Calculated properties

PBEsol gives Ni14CoMn in Amm2, No. 38 a mean atomic volume of 10 Å³/atom. rMS-RPBEl gives ZnSnMgSe3 in P3m1, No. 156 a near-Fermi-level density of states (DOS, window half-width ≈ 0.2 eV) of 0.034 states/eV per atom. r2SCAN predicts that a 2D form of Sn5CdO6 (in-plane ε_xx = ε_yy = +0.8%) has a strain energy of 0.590 meV atom⁻¹ and an average in-plane stress (tensile positive) of 0.484 N/m. MACE-MPA-0 (machine-learned potential) predicts that SnCdSi2O7 in C2, No. 5 has a Hill shear modulus of 60.35 GPa, a modulus of elasticity (Hill average) of 159.1 GPa, a Poisson's ratio (Voigt–Reuss–Hill average) of 0.318, a longitudinal sound velocity v_l (polycrystalline) of 6.816 km s⁻¹, a transverse wave speed c_T in a polycrystalline solid of 3.519 km s⁻¹ and a θ_D^el of 507.2 K. HSE06+D3(BJ) gives AgTe2O5 in C2/c a calculated energy band gap of 0.0 eV. AM05 predicts that PbHg2SiP4 in I-4, No. 82 (remark: doubtful: it includes the strain energy of another functional's geometry) has a ΔH_f of 0.1 eV atom⁻¹. HSE06 predicts that ordered Hf2Te0.5S0.5 in Amm2, No. 38 (remark: doubtful: it includes the strain energy of another functional's geometry) has a ΔH_f of -0.8 eV atom⁻¹. r2SCAN gives ordered Hf0.5Zr0.5Ag2 in Immm, No. 71 (keeping the HfZrZn4 lattice) a calculated energy band gap of 0.0 eV. LAK gives BiLa3Se2 in P-3m1, No. 164 (under an applied pressure of 0.5 GPa) a near-Fermi-level density of states (DOS, window half-width ≈ 0.2 eV) of 0.464 states/eV per atom. r2SCAN predicts that Cr2Fe5Ni in I4/mmm (remark: doubtful) has a theoretical density of 7.784 g/cm³, an average nearest-neighbor distance of 2.530 Å, an a of 5.061 Å, a unit-cell parameter c of 7.362 Å and a mean distance d_avg of the 12 nearest atoms from the Fe site of 2.555 Å. PET-OMat-S (machine-learned potential) gives NbCu4 in R-3m a ΔH_f of 0.1 eV atom⁻¹. r2SCAN predicts that Au4B in R-3m, No. 166 ((0001) plane strained biaxially by -1.6%) has a near-Fermi-level density of states (DOS, window half-width ≈ 0.2 eV) of 0.327 states/eV per atom, a strain energy of 3.115 meV atom⁻¹ and a mean in-plane stress σ_∥ (positive = tensile) of -1.873 GPa. HSE06 predicts that SnVS3Se in Ima2, No. 46 has a calculated energy band gap of 0.0 eV. r2SCAN+rVV10 predicts that C22H10Cl4N2 in P-1, No. 2 (under an applied pressure of 3 GPa) has a calculated smallest direct gap of 1.415 eV. rev-vdW-DF2 predicts that Pt2WSe4Te2 in Cm, No. 8 has a mean distance d_avg of the 8 nearest atoms from the W site of 2.724 Å. r2SCAN gives MoCrSb4 in Cm a total magnetic moment per atom of 0.0 μ_B/atom. r2SCAN gives V2Y2O7 in Fd-3m, No. 227 (under an applied pressure of 6 GPa) a total magnetic moment per atom of 0.2 μ_B/atom. HISS gives SnSi4O9 in C2, No. 5 a compression modulus of 134 GPa. Experimentally, VO2 (P42/mnm) has a volume of 9.77 Å³/atom (diffraction). MACE-MPA-0 (machine-learned potential) predicts that rutile VO2 has a mean atomic volume of 10 Å³/atom. vdW-DF2 predicts that Ga2Au2Pd3 in C2/m, No. 12 (-3% [001] uniaxial strain, lateral dimensions fixed) has a near-Fermi-level density of states (DOS, window half-width ≈ 0.2 eV) of 0.334 states/eV per atom. In experiments on UIr2Si2 (P4/nmm), the volume is 16.25 Å³/atom (diffraction). PBEsol predicts that UIr2Si2 in I4/mmm has a mean atomic volume of 16 Å³/atom. BLYP gives MnAg2SeO6 in R3, No. 146 (up-up-down spin configuration) a total magnetic moment per atom of 0.1 μ_B/atom. PBEsol gives AlRhRu in Cmcm, No. 63 a calculated energy band gap of 0.0 eV. PBEsol+SOC gives GaCo4 in I4/m, No. 87 (↑↓↑↓ spin stacking of (001) planes) a near-Fermi-level density of states (DOS, window half-width ≈ 0.4 eV) of 1.725 states/eV per atom, a largest local spin magnetic moment μ_spin of 0.000 Bohr magnetons and a relative energy (reference: run with ferromagnetic initial moments) of 60.89 meV per Co atom. r2SCAN predicts that Al4CuCo2Mo in R-3m, No. 166 has a ΔH_f of -0.2 eV atom⁻¹. Experimentally, Ga3Ni5 (Cmmm) has a volume of 11.92 Å³/atom (diffraction). SevenNet-0 (machine-learned potential) predicts that Ga3Ni5 in Cmmm, No. 65 has a mean atomic volume of 12 Å³/atom. SevenNet-0 (machine-learned potential) gives Sn2GaFe5 in P4/mmm, No. 123 a ΔH_f of 0.1 eV atom⁻¹. HSE06+D3 gives Sr2SOCl2 in C2, No. 5 a mean atomic volume of 25 Å³/atom. PBEsol predicts that TaCsSb2O8 in C2/m, No. 12 has an electron band mass of 0.88 mₑ. AM05+U gives SnFeLaBaO6 in Pc, No. 7 (↑↓↑↓ spin stacking of (001) planes) a largest local spin magnetic moment μ_spin of 4.333 Bohr magnetons. PBEsol gives Cd3N2 in C2/m, No. 12 a mean atomic volume of 15 Å³/atom. WC gives In2AlGaP2As2 in Cmm2 (remark: doubtful: it includes the strain energy of another functional's geometry) a relative energy vs. P2 ordering of 0.062 meV atom⁻¹.